{"formula": "HfPt7", "sg": "Fm-3m", "xc": "GGA-PBEsol", "remark": "without LO-TO splitting", "highest phonon wavenumber at q = 0 (without LO–TO splitting) [1/cm]": 193}
{"formula": "AgMn2InTe4", "sg": "I-42m", "case": "+0.75% biaxial strain in the (001) plane", "xc": "r²SCAN", "remark": "without LO-TO splitting", "highest phonon wavenumber at q = 0 (without LO–TO splitting) [1/cm]": 187}
{"formula": "GaMoTi2", "sg": "P4/mmm", "xc": "r²SCAN", "remark": "without LO-TO splitting", "highest phonon wavenumber at q = 0 (without LO–TO splitting) [1/cm]": 294}
{"formula": "B2 CoAl", "sg": "Pm-3m", "case": "+1% biaxial strain in the (111) plane", "xc": "AM05", "remark": "without LO-TO splitting", "highest phonon wavenumber at q = 0 (without LO–TO splitting) [1/cm]": 351}
{"formula": "Hf3Se2Te4", "sg": "P-3m1", "xc": "r2SCAN+D3(BJ)", "remark": "without LO-TO splitting", "highest phonon wavenumber at q = 0 (without LO–TO splitting) [1/cm]": 209}
{"formula": "TaTi4C4", "sg": "I4/m", "xc": "GGA-PBEsol", "remark": "without LO-TO splitting", "highest phonon wavenumber at q = 0 (without LO–TO splitting) [1/cm]": 678}
{"formula": "Ca2SrBaP2O", "sg": "I4mm", "case": "+1% uniaxial strain along [001]", "xc": "GGA-PBEsol", "remark": "without LO-TO splitting", "highest phonon wavenumber at q = 0 (without LO–TO splitting) [1/cm]": 387}
{"formula": "Fe2LaGe2", "sg": "I4/mmm", "case": "+0.8% uniaxial strain along [100]", "xc": "HSE", "remark": "without LO-TO splitting", "highest phonon wavenumber at q = 0 (without LO–TO splitting) [1/cm]": 336}
{"formula": "CoPt2Ni", "sg": "P2/m", "xc": "r²SCAN", "remark": "without LO-TO splitting", "highest phonon wavenumber at q = 0 (without LO–TO splitting) [1/cm]": 251}
{"formula": "SrCdF4", "sg": "I41/a", "xc": "HISS", "remark": "without LO-TO splitting", "highest phonon wavenumber at q = 0 (without LO–TO splitting) [1/cm]": 394}
{"formula": "Pb3SnC2Ge2", "sg": "Pmm2", "case": "+1.6% biaxial strain in the (001) plane, other dimensions held", "xc": "r²SCAN", "remark": "without LO-TO splitting", "highest phonon wavenumber at q = 0 (without LO–TO splitting) [1/cm]": 437}
{"formula": "RhLa2", "sg": "R-3m", "xc": "GGA-PBEsol", "remark": "without LO-TO splitting", "highest phonon wavenumber at q = 0 (without LO–TO splitting) [1/cm]": 134}
{"formula": "L12 Ru3Nb", "sg": "Pm-3m", "case": "+2% uniaxial strain along [001]", "xc": "HSE", "remark": "without LO-TO splitting", "highest phonon wavenumber at q = 0 (without LO–TO splitting) [1/cm]": 202}
{"formula": "Ga6AuLa", "sg": "P4/mmm", "case": "+2% biaxial strain in the (100) plane", "xc": "PET-OMat-S (machine-learned potential)", "remark": "without LO-TO splitting", "highest phonon wavenumber at q = 0 (without LO–TO splitting) [1/cm]": 234}
{"formula": "NbCsI6", "sg": "R-3m", "xc": "r²SCAN", "remark": "without LO-TO splitting", "highest phonon wavenumber at q = 0 (without LO–TO splitting) [1/cm]": 180}
{"formula": "BiZrLaO6", "sg": "P312", "xc": "r²SCAN", "remark": "without LO-TO splitting", "highest phonon wavenumber at q = 0 (without LO–TO splitting) [1/cm]": 625}
{"formula": "In3CsBr4", "sg": "Cmmm", "xc": "MACE-MPA-0 (machine-learned potential)", "remark": "without LO-TO splitting", "highest phonon wavenumber at q = 0 (without LO–TO splitting) [1/cm]": 92}
{"formula": "Hg3Cd2S3Se2", "sg": "Imm2", "case": "+2.4% biaxial strain in the (001) plane", "xc": "Stillinger-Weber (force field)", "remark": "without LO-TO splitting", "highest phonon wavenumber at q = 0 (without LO–TO splitting) [1/cm]": 351}
{"formula": "AuF2", "sg": "Cmce", "case": "-2% uniaxial strain along [001]", "xc": "vdW-DF2", "remark": "doubtful: the differences between the cells may be largely numerical noise or rounding; without LO-TO splitting", "highest phonon wavenumber at q = 0 (without LO–TO splitting) [1/cm]": 426}
{"formula": "Ga6InAs4Sb3", "sg": "Cm", "xc": "GGA-PBEsol", "remark": "without LO-TO splitting", "highest phonon wavenumber at q = 0 (without LO–TO splitting) [1/cm]": 253}
{"formula": "SnTa2", "sg": "P63/mmc", "xc": "GGA-PBEsol", "remark": "without LO-TO splitting", "highest phonon wavenumber at q = 0 (without LO–TO splitting) [1/cm]": 221}
{"formula": "Lu4S", "sg": "R-3m", "case": "on the lattice of Sc4S", "xc": "GGA-PBEsol", "remark": "without LO-TO splitting", "highest phonon wavenumber at q = 0 (without LO–TO splitting) [1/cm]": 366}
{"formula": "GaK2F5", "sg": "P4/mmm", "xc": "r2SCAN+D3(BJ)-ATM", "remark": "without LO-TO splitting", "highest phonon wavenumber at q = 0 (without LO–TO splitting) [1/cm]": 547}
{"formula": "CsK2Br3", "sg": "P-3m1", "xc": "rev-vdW-DF2", "remark": "without LO-TO splitting", "highest phonon wavenumber at q = 0 (without LO–TO splitting) [1/cm]": 146}
{"formula": "HgCd2LaSi", "sg": "I4mm", "xc": "PET-OMat-S (machine-learned potential)", "remark": "without LO-TO splitting", "highest phonon wavenumber at q = 0 (without LO–TO splitting) [1/cm]": 289}
{"formula": "Pb3SiGe4", "sg": "Amm2", "xc": "HSE", "remark": "without LO-TO splitting", "highest phonon wavenumber at q = 0 (without LO–TO splitting) [1/cm]": 318}
{"formula": "InGaTe2", "sg": "I4/mcm", "case": "-1.5% uniaxial strain along [100], other dimensions held", "xc": "BEEF-vdW", "remark": "without LO-TO splitting", "highest phonon wavenumber at q = 0 (without LO–TO splitting) [1/cm]": 206}
{"formula": "SO2", "sg": "P21", "case": "at 3 GPa", "xc": "r2SCAN+D3(BJ)", "remark": "without LO-TO splitting", "highest phonon wavenumber at q = 0 (without LO–TO splitting) [1/cm]": 1308, "experiment": "SO2 (Aea2) at ambient pressure: highest zone-centre phonon 1322 cm⁻¹ (infrared absorption)"}
{"formula": "AuAg2Y2Ca", "sg": "I4mm", "xc": "GGA-PBEsol", "remark": "without LO-TO splitting", "highest phonon wavenumber at q = 0 (without LO–TO splitting) [1/cm]": 196}
{"formula": "IrTaHf2O8", "sg": "Cmm2", "xc": "r²SCAN", "remark": "without LO-TO splitting", "highest phonon wavenumber at q = 0 (without LO–TO splitting) [1/cm]": 814}
{"formula": "ZnHgSSe", "sg": "P3m1", "case": "+1% biaxial strain in the (0001) plane", "xc": "GGA-PBEsol", "remark": "without LO-TO splitting", "highest phonon wavenumber at q = 0 (without LO–TO splitting) [1/cm]": 269}
{"formula": "LiLa2NbO6", "sg": "P21/c", "xc": "r2SCAN+D3(BJ)", "remark": "without LO-TO splitting", "highest phonon wavenumber at q = 0 (without LO–TO splitting) [1/cm]": 725}